[DFT-HSE06] one N atom replacing one O atom in a-InGaZnO4 at a reduced density of 5.24 g/cm³, mean over 3 sites with 1 In + 1 Ga + 1 Zn around the replaced O (remark: a learned potential made the glass; not checked against measurements, and a related check on crystals missed): transition level above valence band (+1/-1) = 1.23 eV
[r2SCAN+rVV10] amorphous SiO2 (densified), one H2 molecule (remark: not checked against measurements; the glass is a bond-switching model): barrier to permeation (highest point of the easiest path through the glass, relative to the free gas, median over 5 cells) = 0.69 eV, barrier to permeation with zero-point energy (highest point of the easiest path through the glass, relative to the free gas, median over 5 cells) = 0.84 eV, barrier to diffusion (highest point of the easiest path through the glass, relative to the lowest site, median over 5 cells) = 0.79 eV, barrier to diffusion with zero-point energy (highest point of the easiest path through the glass, relative to the lowest site, median over 5 cells) = 0.86 eV
[one-shot HSE06 on r2SCAN+rVV10 orbitals and geometries] vacuum-separated Hf0.5Zr0.5O2 (100) slab containing 6 cation planes and constructed from the non-centrosymmetric orthorhombic structure (space group Pca2_1), Ps along c, interleaved Hf and Zr atomic layers, double-sided HF adsorption, 2 per side per 26 Å² cell (remark: not checked against measurements; sensitive to the arrangement of H; the k-mesh can miss a band edge): electron affinity (from the bulk band edge, polarization's positive face) = 2.54 eV, electron affinity (from the bulk band edge, polarization's negative face) = 2.72 eV
[DFT-r2SCAN] amorphous 1:3:6 indium-gallium-zinc oxide, O atom (bonded to 1 In, 1 Ga and 1 Zn; 1.61 Å from the defect) at interstitial H (charge +1; as a hydroxyl; nearest metals Ga at 2.4 Å, In at 2.6 Å, In at 2.6 Å, Zn at 2.7 Å and Zn at 2.9 Å) (remark: such values missed their lab check; a learned potential made the glass): quadrupole coupling C_Q of ¹⁷O = -4.82 MHz, field-gradient asymmetry η = 0.65
[r2SCAN + Landauer transport] [1-100]-tilt symmetric grain boundary on (22-41) in hcp-Re (remark: this method missed its lab check; a lower structure may exist): specific resistance = 0.947 fΩ m², mean electron reflection probability = 51.5 %, Landauer conductance per area = 0.5444 ×10¹⁵ S/m²
[r2SCAN on HSE06 geometries] Si, substitutional Rh dopant, charge 0, spin 1/2, about C3v symmetry, nucleus: Rh with 4 Si at 2.30 to 2.34 Å, part of the defect, 2.34 Å from the atom with the most spin (remark: transition-metal guests' couplings missed their lab check; sensitive to the k-mesh; the orbital term is left out, and may be large): isotropic ¹⁰³Rh hyperfine coupling a = 1.91 MHz, axial ¹⁰³Rh hyperfine coupling b (A∥ = a + 2b) = -16.5 MHz
[DFT-r2SCAN] amorphous 4:1:1 indium-gallium-zinc oxide, O atom (bonded to 2 In and 2 Ga at 1.90 to 2.51 Å), sample 3, generated by quenching, no defect introduced (remark: such values missed their lab check; a learned potential made the glass): quadrupole coupling C_Q of ¹⁷O = 3.73 MHz, field-gradient asymmetry η = 0.80
[r2SCAN+rVV10] (2,4-dimethylpentadienyl)(ethylcyclopentadienyl)ruthenium adsorbed on hydroxylated monoclinic ZrO2(-111), with 4.5 bridging OH per nm², associative (non-dissociative) adsorption at 0.75 nm⁻²: deformation energy of the surface = 0.14 eV, deformation energy of the adsorbate = 0.05 eV, interaction energy of the deformed adsorbate and surface = -1.21 eV, nonlocal dispersion term of the adsorption energy = -0.62 eV
[PBEsol on HSE06 geometries] non-crystalline Al2O3 layer over a non-crystalline InGaZnO4 underlayer, O vacancy with added N (charge 0; spin moment 1 μB; 0.6 Å into the amorphous InGaZnO4 from the interface; nearest its centre are N at 0.0 Å, Al at 1.8 Å and Ga at 2.0 Å) in a stack (remark: atoms' shifts narrowly missed their lab check; one small model of the interface): initial-state O 1s binding-energy shift caused by the defect (one atom 3.3 Å from the defect's centre) = -0.23 eV, initial-state O 1s binding-energy shift caused by the defect (one atom 3.7 Å from the defect's centre) = -0.19 eV, initial-state In 3d binding-energy shift caused by the defect (one atom 3.8 Å from the defect's centre) = -0.12 eV
[DFT-PBEsol] TiN [Fm-3m], close-packed ledge of type B (triangular microfacet) on the (111) surface, N-terminated,, unreconstructed single-layer step, vicinal (331) surface, terrace width 6.0 Å, most stable edge termination in PBEsol at mid-range chemical potentials, lowest-coordinated atom 3-fold N, deficit of 0.67 N atoms per period relative to bulk plus terraces, for the 4-fold coordinated Ti atom (cutoff 2.53 Å): outward displacement from the bulk site (normal to the vicinal surface) = -0.23 Å, mean change in its bond lengths from the bulk = -6.3 %, centre of its occupied d states (relative to the Fermi level) = -3.45 eV
[r2SCAN-D4//ωB97X-D3(BJ)] gas-phase dissociative electron attachment e⁻ + InMe2(NCO) → InMe2 + NCO⁻ (remark: not checked against measurements): thermochemical threshold energy at 0 K = 0.67 eV
[transition-state theory with Eckart tunneling on ωB97M-V//ωB97X-D3(BJ)] metathesis reaction BCl3 + SiH4 → BHCl2 + SiH3Cl in the gas phase (remark: not checked against measurements): log10 of the rate constant in cm³ molecule⁻¹ s⁻¹ (100 °C, high-pressure limit) = -27.0, log10 of the rate constant in cm³ molecule⁻¹ s⁻¹ (200 °C, high-pressure limit) = -24.0, log10 of the rate constant in cm³ molecule⁻¹ s⁻¹ (300 °C, high-pressure limit) = -22.0, log10 of the rate constant in cm³ molecule⁻¹ s⁻¹ (400 °C, high-pressure limit) = -20.6
[DFT-PBEsol] C49 ZrSi2: lattice constant a = 3.674 Å, lattice constant b = 14.5726 Å, lattice constant c = 3.6561 Å; vs experiment: a = 3.698, b = 14.761, c = 3.665 Å (X-ray powder diffraction, on the paper's own axes)
[PBEsol on HSE06 geometries] baddeleyite-type HfO2, pair made of a N dopant on an O site and a Si dopant on a Hf site, charge +2, spin 1/2, on the O site with 3 Hf at a mean 2.08 Å, about C1 symmetry, nucleus: Hf with 7 O at 2.03 to 2.28 Å, 4.37 Å from the atom with the most spin (remark: the isotropic part lacks core polarization): isotropic ¹⁷⁷Hf hyperfine coupling a = 7.23 MHz, axial ¹⁷⁷Hf hyperfine coupling b (A∥ = a + 2b) = 0.80 MHz
[DFT-r2SCAN] O vacancy holding two H in amorphous In-Zn oxide (In:Zn = 1:1), site-averaged (remark: a learned potential made the glass; not checked against measurements; the RPA puts such levels lower in energy): transition level below conduction band (+2/0) = -1.21 eV, transition level below conduction band (+2/0, after any downhill hop at each charge) = -1.03 eV
[ωB97X-D3(BJ)] the gas-phase protolysis Cu(Me-amd) + N2H4 → Cu(NH2NH) + HMe-amd, HMe-amd: N,N'-dimethylacetamidine, Me-amd: N,N'-dimethylacetamidinate: Cu-N distance (new bond in the first product) = 1.84 Å, Cu-N Mayer bond order (new bond in the first product) = 1.08, Hirshfeld charge on the Cu in the first product = 0.32 e, H-N distance (new bond in the second product) = 1.00 Å, H-N Mayer bond order (new bond in the second product) = 0.97
[transition-state theory on HSE06-D3(BJ)//r2SCAN+rVV10] Cu2O(100) with 5.6 bridging OH per nm² (a model of copper's native oxide), reaction O-H* + WCl5 → O-WCl4* + HCl, 1.43 nm² cell, gas at 10 Pa (remark: not checked against measurements; a lower, reacted state exists; with estimated vibrations): Arrhenius activation energy of desorption of the gaseous product (250 °C) = 0.26 eV, log10 of the rate constant of desorption of the gaseous product in s⁻¹ (250 °C) = 12.3
[PBE0-D3(BJ)/SMD//B3LYP-D4] aqueous cleavage of the Si-C bond of Si(OH)3-CH2Cl (a cluster model of a low-k film, as made or after a plasma) by water, neat H₂O, 3 added explicit H₂O, associative route other than the lowest-lying one located (remark: this method missed its lab check): Gibbs energy barrier at 25 °C (largest rise from the reactants or any minimum reached first) = 167.3 kJ/mol
[DFT-HSE06] polar orthorhombic (Pca21) Hf0.5Zr0.5O2 with Y on 12.5% of the cation sites, Ge on 6.25% of the cation sites and compensating vacancies on 3.12% of the O sites, stress-free, one quasi-random Hf13Zr13Y4Ge2O62 cell, single domain, axis 1 the long one and 3 along the polarization as counted from fluorite (remark: not checked against measurements; functionals disagree widely): piezoelectric constant d33 = -1.7 pm/V, piezoelectric constant d33,f of a clamped film (along c) = -2.77 pm/V
[DFT-r2SCAN] Ru [P6_3/mmc], interstitial Br atom, HBr/H2 atmosphere at 1 bar per gas, in the absence of compound formation (remark: not checked against measurements; the small cell strains the interstitial, raising its energy): log10 of the solubility in Br atoms per host atom (100 °C) = -141.5, log10 of the solubility in Br atoms per host atom (400 °C) = -81.0, log10 of the solubility in Br atoms per host atom (800 °C) = -52.8
[DFT-r2SCAN] an O vacancy near the interface of orthorhombic Hf0.5Zr0.5O2(100) on amorphous SiO2, 0.3 Å into the orthorhombic Hf0.5Zr0.5O2 from interface 1, total charge 0, reaction: the O vacancy + H2 → 2 H on its cations (remark: one path at one site in one model; the bonds that change differ from those named; the reactants have a lower arrangement; not checked against measurements): energy of the initial state relative to the neutral site alone and H2 in the gas = 0.49 eV
[r2SCAN (VASP)] InP [F-43m], substitutional As solute on the P site at a coherent (111) twin boundary, ortho-twin, in the 0 charge state: relaxation volume (far from the fault) = 4.7 Å³
[binary-encounter-Bethe (BEB) theory on Hartree-Fock orbitals with an ωB97M-V threshold] gaseous AsFBr, name: bromofluoroarsenic (remark: not checked against measurements): electron-impact ionization rate coefficient (Maxwellian electrons, kT = 2 eV) = 2.7e-16 m³/s, electron-impact ionization rate coefficient (Maxwellian electrons, kT = 3 eV) = 2e-15 m³/s, electron-impact ionization rate coefficient (Maxwellian electrons, kT = 5 eV) = 1.2e-14 m³/s, electron-impact ionization rate coefficient (Maxwellian electrons, kT = 10 eV) = 6e-14 m³/s
[ωB97M-V/SMD//B3LYP-D4] aqueous-phase scission of the germanium–oxygen bond in Ge(OH)3-OGe(OH)3 (a molecular model for GeO2) by H2O2 (whose oxygen–oxygen bond stays intact), 3 added explicit waters, c(etchant) = 1 mol/L, along the associative path (remark: this method missed its lab check): Gibbs energy of the reactant complex relative to the separated reactants (25 °C) = 11.2 kJ/mol, Gibbs energy of the first intermediate relative to the separated reactants (adduct, 25 °C) = 47.1 kJ/mol, Gibbs energy of the second intermediate relative to the separated reactants (adduct, 25 °C) = 43.8 kJ/mol, Gibbs energy of the third transition state relative to the separated reactants (Ge-O breaks, 25 °C) = 43.9 kJ/mol, Gibbs energy of the product complex relative to the separated reactants (25 °C) = 35.1 kJ/mol
[r2SCAN-D4/SMD//B3LYP-D4] Si–O bond rupture on acid hydrolysis of SiF3-OH with H3O⁺ in aqueous medium, 3 added explicit waters, c(etchant) = 1 mol/L, along the associative path (remark: this method missed its lab check; probably too high, as the hydronium must stay beside the bond): Gibbs energy barrier at 25 °C (largest rise from the reactants or any minimum reached first) = 60.7 kJ/mol, log10 of the Eyring rate per bond in s⁻¹ (25 °C, 1 mol/L of etchant) = 2.2
[PBEsol on rescaled r2SCAN geometries] NiSi [Pnma], bound Cl–vacancy pair, with the vacancy on the Ni site,, 5 Ni and 1 Si around Cl, one Si hop giving V_Si + Si_Ni, vacancy E_f included, relative to Cl in Cl2(g) and removed Ni in its elemental phase (remark: not checked against measurements): solution energy (without zero-point energy) = 4.59 eV, solution energy (with zero-point energy from r2SCAN) = 4.62 eV
[optB86b-vdW] a bilayer of H-WSTe (S-W-Te from the bottom) on MoSe2 in AbA BaB stacking, sites lettered from the bottom, anions in capitals, strained to a common lattice (remark: not checked against measurements; sensitive to the choice of valence shells): interlayer spacing between the facing atomic planes = 3.108 Å
[RPBE//r2SCAN+rVV10] Nb(110) with 7.3 F/nm² on the terrace, etch step *NbOF + *F → NbOF2(g) (the Nb is an adatom, and takes F from the terrace), lateral cell area of 1.23 nm² (remark: not checked against measurements): reaction energy (to the adsorbed products, before desorption) = 0.36 eV
[r2SCAN+rVV10] charge-compensated Y-doped HfO2, space group Pbcn (No. 60), 6.25% cation-site doping, 1.56% of O sites vacant, fully relaxed, single Hf30Y2O63 SQS: mean Bader charge of Y = 2.25 e, mean Bader charge of Hf = 2.73 e, mean Bader charge of O = -1.37 e
[r2SCAN ΔSCF] Ge, substitutional Y dopant, at the measured lattice, charge +1, atom: Ge with 4 Ge at 2.44 to 2.63 Å and 1 Y at 2.89 Å, 2.9 Å from the defect (remark: such values missed their lab check; one k-point can split like atoms by about 0.3 eV; less sure, as charge may have moved towards the hole): core-level Ge 2p binding-energy shift (relative to the perfect crystal) = 0.24 eV, final-state (screening) part of the Ge 2p shift (relative to the perfect crystal) = -0.11 eV
[harmonic transition-state theory on optB88-vdW//rev-vdW-DF2] *CH3CCHCCH3 → *CH3CCHCCH2 + *H on RuAl(100) (Al-terminated) (remark: the same calculation in rev-vdW-DF2 missed its lab check on barriers): log10 of the forward rate constant in s⁻¹ (200 °C) = 0.5, log10 of the forward rate constant in s⁻¹ (300 °C) = 2.6, log10 of the forward rate constant in s⁻¹ (400 °C) = 4.0, log10 of the backward rate constant in s⁻¹ (300 °C, per site at unit coverages) = 3.9
[PBE0-D3(BJ)//ωB97X-D3(BJ)] gas-phase WCl⁺ production via e⁻ + WCl(OH) → WCl⁺ + OH + 2e⁻ (remark: not checked against measurements; a ground state's spin is unsure): thermochemical threshold energy at 0 K = 12.71 eV